Crystal & Symmetry & Case & Method & Remark & Result & lab value \\
\hline
AlTbS$_3$ & R3m, No. 160 & - & HSE06 & 4f levels left out & computed least direct gap 2.83 eV & - \\
TlSbP$_2$Se$_6$ & P2$_1$, No. 4 & - & DD-r2SCANH with spin-orbit coupling & - & computed band gap 2.12 eV & band gap = 1.68 eV (powder, diffuse reflectance) \\
NbHS2 & P63/mmc & - & PBE & - & volume 17.9 Å³/atom & - \\
Cs3NdTe3 & C2/m & no spin & PBE & - & density 3.85 g/cm³ & - \\
Sn$_2$TlRbF$_6$ & P1, No. 1 & - & HSE06 & - & computed band gap 4.27 eV & - \\
RhVAs & Pnma, No. 62 & - & r2SCAN & - & formation energy -0.62 eV/atom & - \\
alpha-GaGeTe & - & - & PBE & - & density 4.81 g/cm³; energy above competing phases 1 meV/atom; cohesive energy 3.17 eV/atom & density = 5.46 g/cm³ (rhombohedral, calculated from lattice parameters, X-ray) \\
VLiF$_6$ & R$\bar{3}$, No. 148 & - & r2SCAN+U & - & shear modulus 19.7 GPa; Young's modulus 42 GPa & - \\